{"formula": "α-GeSe", "sg": "Pnma", "case": "sheet, 3 layers", "experiment": "GeSe (Pnma): electron affinity = 4.27 eV (ionisation energy less the band gap)", "xc": "vdW-DF-cx", "electron affinity [eV]": 3.7}